Simulation summary

Crystal	Symmetry	System	Method	Remark	Result	observed
LaO2	Amm2, orthorhombic	-	HSE06+BSE	doubtful	Eb^exc of the direct-exciton ground state 1.643 eV; lowest bright exciton energy 3.202 eV; RI at 589 nm (incl. excitons) 2.022	-
GaNbO4	I-4m2, tetragonal	-	HSE06 hybrid DFT	-	volume per atom 12.1 A^3/atom	GaNbO4 (C2): volume = 12.59 Å³/atom (diffraction)
CdILiSe	R3m, rhombohedral	-	DFT (PBEsol)	-	average electron effective mass 0.14 m0	-
As4BeCaSi2	I-4, tetragonal	-	DFT (PBEsol)	-	volume per atom 22.6 A^3/atom	-
AuTi2W	Ama2, orthorhombic	-	r2SCAN meta-GGA	doubtful: the average over energy may be far from the value at the Fermi level itself, and can even change the other way	DOS within ~0.2 eV of EF 0.659 states/eV per atom	-
Nb2Te	P4/nmm, tetragonal	-	rev-vdW-DF2	-	DOS within ~0.4 eV of EF 0.673 states/eV per atom	-
K2Sb2Th	P-3m1, trigonal	-	DFT (PBEsol)	-	G_VRH 12.24 GPa; modulus of elasticity (Hill average) 30.17 GPa; C11 47.59 GPa; C12 16.35 GPa; C13 12.57 GPa	-
zinc-blende ZnSe	F-43m	-3% uniaxial strain along [111]	HSE06 hybrid DFT	-	calculated bandgap energy 2.34 eV	unstrained ZnSe (cubic, F-43m): band gap = 2.8 eV
AgCu4	I4/m, tetragonal	-	r²SCAN+SOC	-	calculated bandgap energy 0.00 eV	-
orthorhombic perovskite LaO3Sc	-	-	PET-OMAD-S+D3(BJ) (machine-learned potential)	-	highest Gamma-point phonon wavenumber of the calculated cell 639.8 1/cm	-
GaIn2BP4	Pm	-	DFT-LDA	-	volume per atom 19.5 A^3/atom	-
TiCu3	P4/mmm	-	DFT (PBEsol)	-	E_f 0.12 eV atom⁻¹	-